According to MACE-MPA-0 (machine-learned potential), Sc2Te3 (space group Fddd) (+0.5% biaxial strain in the (100) plane) has a volume of 31 Å³ per atom. In experiments on unstrained Sc2Te3 (Fddd), the volume is 29.41 Å³/atom (298 K, diffraction).
At the HSE06 hybrid DFT level, SiC (space group P3m1) (-2% uniaxial strain along [1-100]) shows a volume of 10 Å³ per atom. In experiments on unstrained SiC (R3m), the volume is 10.33 Å³/atom (diffraction).
According to r2SCAN meta-GGA, ordered Cd0.25Hg0.75Se0.75Te0.25 (space group Amm2) has a density of 7.236 g/cm³, a mean distance to the nearest neighbour of 2.698 Å, a lattice constant a of 4.441 Å, a lattice constant b of 8.883 Å, a lattice constant c of 12.55 Å and a mean distance from the Cd site to its 4 nearest neighbours of 2.699 Å.
At the rev-vdW-DF2 level, LiNCO (space group Pm) shows a formation energy of -0.3 eV per atom.